Calculated properties

wurtzite ZnS (space group P63mc), +4.5% shear strain between [0001] and [11-20]
functional: Stillinger-Weber (force field)
E_strained − E_unstrained: 2.751 meV/atom
shearing stress (τ): 1.000 GPa

TiMoSe₃Te (space group P3m1)
functional: TM
remark: doubtful: it includes the strain energy of another functional's geometry
E_f: -0.79 eV atom⁻¹

Be₃ZnS₃Se (space group R3m)
functional: r2SCAN
remark: without LO-TO splitting
highest-frequency Γ mode without LO–TO splitting: 620 cm-1

Hg₂Cd₃S₃Te₂ (space group R3m)
functional: PET-OMat-S (machine-learned potential)
mean atomic volume: 30.3 Å³ per atom

TlGaPAs (space group R3m)
functional: PBEsol
density of states within about 0.2 eV of the Fermi energy: 0.037 states/eV per atom

ScInSe₂ (space group P6₃/mmc), -1% isotropic strain within the (0001) plane
functional: PET-OMat-S (machine-learned potential)
E_strained − E_unstrained: 1.260 meV/atom
mean in-plane stress (negative in compression): -0.783 GPa

HfZrLiAg (space group P4mm)
functional: r2SCAN+SOC
remark: doubtful
Fermi-surface average of vF: 4.389 10⁵ m/s

Mg₃SSe₂ (space group Immm), -2% isotropic strain within the (001) plane
functional: r2SCAN
cell parameter a: 3.721 Å
unit-cell edge length b: 5.272 Å
cell length c: 11.54 Å
mass per unit volume: 3.857 g/cc
mean nearest-neighbour distance: 2.621 Å
d_min(Se–first shell): 2.638 Å

Cr3Si-type Ti₃Pt
functional: PBEsol
electron-phonon resistivity at 300 K: 68.0 μΩ-cm

Ba₃SrAg₄Se₆ (space group Cm), -1.5% isotropic strain within the (100) plane
functional: r2SCAN
mean atomic volume: 27.5 Å³ per atom

Ba3PtAu2Sb3 (space group R32), on the lattice of Ba3PtAu2As3
functional: r2SCAN
min. optical phonon freq. at Γ (imag. as negative): 28.54 cm-1

half-Heusler HfPtPb (space group F-43m)
functional: rSCAN
mean atomic volume: 22.2 Å³ per atom

Hf₂CrN (space group R3̄m)
functional: r2SCAN
remark: without LO-TO splitting
highest-frequency Γ mode without LO–TO splitting: 507 cm-1

NaLiMgTe₂ (space group P3m1)
functional: PBEsol
low-frequency dielectric constant: 9.4

ordered In₂Se₂.₅S₀.₅ (space group Cm), +2.4% strain along the [010] axis, no transverse cell relaxation
functional: r2SCAN+D3(BJ)
mean nearest-neighbour distance: 2.608 Å
d_min(Se–first shell): 2.624 Å
maximum distance from Se to its first-shell neighbors: 2.837 Å

Cu2GeSSe2 (space group Cmc21)
functional: PBEsol
remark: without LO-TO splitting
highest-frequency Γ mode without LO–TO splitting: 320 cm-1

SrAg2SiS3Se (space group P1)
functional: r2SCAN0+SOC
calculated band-gap energy: 2.47 eV

cooperite (platinum(II) sulfide)
functional: r2SCAN
elastic stiffness c33: 322.7 GPa
elastic stiffness c44: 29.04 GPa
polycrystalline Poisson's ratio ν (Hill average): 0.387
polycrystalline P-wave velocity: 4.364 km s⁻¹
vt (polycrystal): 1.877 km s⁻¹
Debye temperature derived from elastic moduli: 238.0 K

CuAsS (space group P-3m1)
functional: optPBE-vdW
E_f: -0.17 eV atom⁻¹
experimental value: CuAsS (Pnma): formation enthalpy -64.3 kJ/mol (at 298 K, by electromotive force measurements)

InGa2Al2P5 (space group I-4m2)
functional: PBEsol
CBM effective mass: 0.29 mₑ

wurtzite magnesium telluride
functional: GW (G0W0@r2SCAN)
calculated band-gap energy: 3.97 eV
experimental value: band gap 3.49 eV (β, wurtzite, direct)

Be₅Hf (space group P6/mmm)
functional: r2SCAN
elastic stiffness c33: 292.6 GPa
elastic stiffness c44: 173.9 GPa
polycrystalline Poisson's ratio ν (Hill average): 0.144
polycrystalline P-wave velocity: 7.040 km s⁻¹
vt (polycrystal): 4.539 km s⁻¹
Debye temperature derived from elastic moduli: 685.9 K

NaCl-type rubidium hydride
functional: r2SCAN
mean atomic volume: 27.0 Å³ per atom
experimental value: volume 27.35 Å³/atom (298 K, diffraction)

Sn₂CN₄ (space group Aea2)
functional: RS-DDH
calculated smallest valence-to-conduction band gap at the same k-point: 3.786 eV